Computed values

## GdCo2Si2 (I4/mmm)
PBEsol results
calculated density: 7.664 g/cm^3
mean distance to the closest neighbouring atom: 2.400 angstrom
cell length a: 3.839 angstrom
unit-cell edge length c: 9.740 angstrom
mean distance between the cobalt site and the 4 closest atoms: 2.252 angstrom
experiment: a = 3.911, c = 9.803 Å (tetragonal ThCr2Si2 type, powder X-ray diffraction)